Calculated properties

When K2HgGeI6 (R3) is calculated with DD-RSH-CAM, the calculated widest band gap in the vicinity of the Fermi level is 3.740 eV and the calculated HOMO-LUMO energy gap ΔEHL is 3.740 eV. When a neutral Cu vacancy in Rb2CuF5 (P4/mmm) (32-atom cell) is calculated with HSE06 (remark: doubtful: the result may have an error that comes from the set-up or the analysis), the calculated widest band gap in the vicinity of the Fermi level is 1.276 eV. When the (110) surface of VMn2Ga (Fm-3m) (4.1 Å film) is calculated with r²SCAN (remark: doubtful), the WF is 4.3 eV. When the (11-20) surface of MgLaNi2Ga2 (P-3m1) (4.2 Å film) is calculated with PET-OMat-S (machine-learned potential), the specific surface energy is 1.0 J/m^2. We ran r2SCAN+SOC on the (110) surface of Ga2GeBi (I-42d) (10.6 Å film) (remark: doubtful: it includes the strain energy of another functional's geometry) and found that its specific surface energy is 0.5 J/m^2. We ran HSE03+SOC on a 2D form of tantalum ditelluride (R3m) (1 layer) and found that its electronic density of states near the Fermi level (within about 0.2 eV) is 0.562 states/eV per atom. When a Cl substitutional on O (site 1 of 2) in lanthanum cobaltite (Pnma) (8.33% Cl) is calculated with r²SCAN, the electronic density of states near the Fermi level (within about 0.4 eV) is 0.178 states/eV per atom, the spin polarization P close to the Fermi level is -55.20 %, the total spin magnetic moment of the cell is 6.987 μ_B and the largest local spin magnetic moment μ_spin is 2.768 μ_B. We ran PBEsol on the (11-20) surface of Hf4C3 (R-3m) (6.5 Å film) and found that its specific surface energy is 3.2 J/m^2. We ran r²SCAN on a S substitutional on O (site 1 of 2) in Ca2ZrPbO6 (R3) (1 in 24) and found that its calculated widest band gap in the vicinity of the Fermi level is 2.156 eV and its calculated HOMO-LUMO energy gap ΔEHL is 2.156 eV. When a neutral Cl self-interstitial in MgH6Cu3O6Cl2 (P-3m1) (36-atom cell) is calculated with WC, the total spin magnetic moment of the cell is 5 μ_B and the largest local spin magnetic moment μ_spin is 0.513 μ_B. We ran PBEsol on a Hf substitutional on Y (next to 6 S) in Y3SeS2 (P-3m1) (1 in 12) and found that its substitutional energy is 1.9 eV. When a Cu substitutional on Au in Be12Au (I4/mmm) (1 in 4) is calculated with HSE06, the substitutional energy is 0.3 eV. We ran mBEEF on full-Heusler TiFe2Sn and found that its median photon energy of the optical transitions is 2.690 eV. We ran PET-MAD-S 1.6 (machine-learned potential) on Ba3Sr4 (I4/mmm) and found that its single-crystal elastic constant C44 is 10.82 GPa and its Poisson's ratio from the Hill-averaged bulk and shear moduli is 0.315. We ran SG4 on the (110) surface of CaLaZn (I4mm) (12.7 Å film) (remark: doubtful: it includes the strain energy of another functional's geometry) and found that its specific surface energy is 0.8 J/m^2. When a neutral As vacancy (site 1 of 2) in Al4NAs3 (C2) (48-atom cell, from the pure elements) is calculated with r²SCAN (remark: doubtful: it includes the strain energy of another functional's geometry), the formation energy E_f is 2.0 eV. When rock-salt hafnium nitride (Fm-3m) is calculated with MACE-MPA-0 (machine-learned potential), the mean atomic volume is 12 Å³ per atom. Experimentally, it has a volume of 11.53 Å³/atom (diffraction). When a neutral Br vacancy in a sheet of YHBrI (36-atom cell, from the pure elements) is calculated with r2SCAN+rVV10, the formation energy E_f is 4.1 eV. When a neutral Ca vacancy in Ca2RhPt3Sn4 (P-4m2) (30-atom cell) is calculated with r²SCAN, the electronic density of states near the Fermi level (within about 0.4 eV) is 0.446 states/eV per atom. We ran r²SCAN on a neutral Au antisite on the Pd site in Pd6AuSn12 (R-3) (38-atom cell) and found that its mean outward relaxation of the nearest neighbours around the defect is 0.072 angstrom and its largest displacement magnitude among host-lattice atoms is 0.093 angstrom. We ran SCAN+rVV10 on La6NSe3S2 (C2/m) and found that its electronic density of states near the Fermi level (within about 0.4 eV) is 0.404 states/eV per atom. We ran PBEsol on a neutral Sn vacancy (2-fold site) in CaFeSn3 (I4mm) (25-atom cell) and found that its electronic density of states near the Fermi level (within about 0.4 eV) is 0.723 states/eV per atom, its spin polarization P close to the Fermi level is -32.23 %, its total spin magnetic moment of the cell is 7.83 μ_B and its largest local spin magnetic moment μ_spin is 2.015 μ_B. When the (10-10) surface of Y6RuSb2 (P-62m) (21.1 Å film) is calculated with r2SCAN+SOC, the electronic density of states near the Fermi level (within about 0.2 eV) is 0.901 states/eV per atom. We ran SevenNet-l3i5 (machine-learned potential) on the (110) surface of SrCa5Mg4 (P4/mmm) (5.6 Å film) and found that its specific surface energy is 0.3 J/m^2.